Calculated properties

According to MACE-MPA-0 (machine-learned potential), In2Al2P3Bi in Pm (remark: without LO-TO splitting) has a highest zone-center phonon frequency of 363 cm-1.

According to PET-MAD-S 1.6 (machine-learned potential), NaAgO in F-43m (+2% biaxial strain in the (001) plane, other dimensions held) (remark: without LO-TO splitting) has a highest zone-center phonon frequency of 233 cm-1.

According to PET-OMat-S (machine-learned potential), ZrMo3N4 in Cmmm (remark: without LO-TO splitting) has a highest zone-center phonon frequency of 558 cm-1.

According to PBE, tetragonal hafnium dioxide (remark: without LO-TO splitting) has a highest zone-center phonon frequency of 657 cm-1. As measured, HfO2 (P21/c) has a highest zone-centre phonon of 773 cm⁻¹ (Raman scattering).

According to PBE+D3(BJ), HfAsI in P3m1 (-2% (0001) biaxial strain) (remark: without LO-TO splitting) has a highest zone-center phonon frequency of 224 cm-1.

According to PBEsol, K2VNbO6 in Fm-3m (remark: without LO-TO splitting) has a highest zone-center phonon frequency of 846 cm-1.

According to r²SCAN, Ga6P4SbAs in Cm (remark: without LO-TO splitting) has a highest zone-center phonon frequency of 377 cm-1.

According to PBEsol, tetragonal barium titanium oxide (under 4 GPa) (remark: without LO-TO splitting) has a highest zone-center phonon frequency of 505 cm-1. Experimentally, BaTiO3 (P4mm) at ambient pressure has a highest zone-centre phonon of 515 cm⁻¹ (single crystal, Raman).